{"formula": "Nb5Fe", "sg": "P4/mmm", "case": "-0.8% biaxial strain in the (001) plane", "xc": "MACE-MPA-0 (machine-learned potential)", "cell volume per atom [Å³ per atom]": 16.8}
{"formula": "As1 La1 O1 Pt1", "sg": "P4/nmm, No. 129", "xc": "mBEEF", "cell volume per atom [Å³ per atom]": 18.6}
{"formula": "Heusler FeCo₂Ge", "sg": "Fm-3m, No. 225", "xc": "DFT-PBEsol", "cell volume per atom [Å³ per atom]": 11.3}
{"formula": "BaIr2Cu", "sg": "R3m", "xc": "DFT-PBEsol", "cell volume per atom [Å³ per atom]": 22.2}
{"formula": "Hf2 Pb3 Zr1", "sg": "Cmmm, No. 65", "xc": "OFR2", "cell volume per atom [Å³ per atom]": 23.1}
{"formula": "Hf1 In1 Zn1 Zr1", "sg": "I4/mmm, No. 139", "xc": "r²SCAN+rVV10", "cell volume per atom [Å³ per atom]": 19.6}
{"formula": "hexagonal BN", "xc": "DFT (LDA)", "cell volume per atom [Å³ per atom]": 8.5, "expt.": "volume 9.04 Å³/atom (diffraction)"}
{"formula": "MgScInGa", "sg": "Pmmm", "xc": "DFT-PBEsol", "cell volume per atom [Å³ per atom]": 19.5}
{"formula": "hexagonal ZrO", "case": "+1.6% uniaxial strain along [1-100]", "xc": "DFT-HSE06", "cell volume per atom [Å³ per atom]": 12.8, "expt.": "unstrained ZrO (Fm-3m): volume 12.33 Å³/atom (diffraction)"}
{"formula": "Ir2 Mn1 Sc2 Sn1", "sg": "P-3m1, No. 164", "xc": "DFT-PBEsol", "cell volume per atom [Å³ per atom]": 16.7}
{"formula": "Pb1 S3 Se2 Zn4", "sg": "C2/m, No. 12", "xc": "PET-MAD-S 1.6 (machine-learned potential)", "cell volume per atom [Å³ per atom]": 19.8}
{"formula": "Mg3 Te5 Zn2", "sg": "I-4m2, No. 119", "case": "+0.75% uniaxial strain along [001]", "xc": "PET-OMAD-S (machine-learned potential)", "cell volume per atom [Å³ per atom]": 31.2}
{"formula": "Ti2ZnAl", "sg": "P4/mmm", "xc": "DFT (LDA)", "cell volume per atom [Å³ per atom]": 14.8}
{"formula": "La4Lu2O9", "sg": "P3m1", "xc": "DFT-r2SCAN", "cell volume per atom [Å³ per atom]": 15.2}
{"formula": "As6 Ga5 In3 P2", "sg": "R3m, No. 160", "xc": "r²SCAN+D4", "cell volume per atom [Å³ per atom]": 23.9}
{"formula": "C3 Si1 Ta1 W1", "sg": "P3m1, No. 156", "xc": "PET-OMat-S (machine-learned potential)", "cell volume per atom [Å³ per atom]": 12.6}
{"formula": "delafossite CuAlO₂", "sg": "R-3m, No. 166", "case": "+1% uniaxial strain along [0001]", "xc": "rigid-ion Morse (force field)", "cell volume per atom [Å³ per atom]": 9.9, "expt.": "unstrained CuAlO2 (R-3m): volume 10.04 Å³/atom (diffraction)"}
{"formula": "Ni1 Sb1 Zr2", "sg": "Amm2, No. 38", "xc": "OFR2", "cell volume per atom [Å³ per atom]": 19.4}
{"formula": "Fe3RuGa12", "sg": "Amm2", "xc": "r²SCAN+rVV10", "cell volume per atom [Å³ per atom]": 15.9}
{"formula": "Al1 Ga3 P4", "sg": "Amm2, No. 38", "xc": "SOGGA11", "cell volume per atom [Å³ per atom]": 20.4}
{"formula": "CuSn4", "sg": "Ccce", "xc": "DFT-PBEsol", "cell volume per atom [Å³ per atom]": 23.3}
{"formula": "ε-Bi₂O₃", "case": "+3% biaxial strain in the (100) plane", "xc": "DFT-HSE06", "cell volume per atom [Å³ per atom]": 19.5, "expt.": "unstrained Bi2O3 (Pccn): volume 17.62 Å³/atom (293 K, diffraction)"}
{"formula": "orthorhombic Cd₂SnO₄", "case": "+2.25% uniaxial strain along [001]", "xc": "PET-MAD-S 1.6+D3(BJ) (machine-learned potential)", "cell volume per atom [Å³ per atom]": 12.7, "expt.": "unstrained Cd2SnO4 (Pbam): volume 12.51 Å³/atom (diffraction)"}
{"formula": "Co3 Ni1 Si2", "sg": "P-4m2, No. 115", "xc": "DFT-HSE06", "cell volume per atom [Å³ per atom]": 11.7}
{"formula": "Cd7S4Te3", "sg": "R3m", "xc": "PET-OMat-S (machine-learned potential)", "cell volume per atom [Å³ per atom]": 30.2}
{"formula": "Ag2 B1 Ga1 S1 Se3", "sg": "P1, No. 1", "xc": "DFT-PBEsol", "cell volume per atom [Å³ per atom]": 20.4}
{"formula": "Cd3 Se4 Zn1", "sg": "I-42m, No. 121", "xc": "HISS", "cell volume per atom [Å³ per atom]": 26.9}
{"formula": "Bi1 Cd2 O6 Sb1", "sg": "R-3, No. 148", "xc": "DFT-HSE06", "cell volume per atom [Å³ per atom]": 13.7}
{"formula": "Re3 Ti5", "sg": "P4/mmm, No. 123", "xc": "DFT-r2SCAN", "cell volume per atom [Å³ per atom]": 15.7}
{"formula": "Ag1 O4 Sb1 Zn1", "sg": "I-4, No. 82", "xc": "DFT-PBEsol", "cell volume per atom [Å³ per atom]": 16.5}
{"formula": "Cd4 Mg1 Te5", "sg": "I-4m2, No. 119", "case": "-2% biaxial strain in the (001) plane", "xc": "DFT-r2SCAN", "cell volume per atom [Å³ per atom]": 34.5}
{"formula": "B2 Ga1 N1 Sb2", "sg": "P3m1, No. 156", "xc": "DFT-PBEsol", "cell volume per atom [Å³ per atom]": 16.0}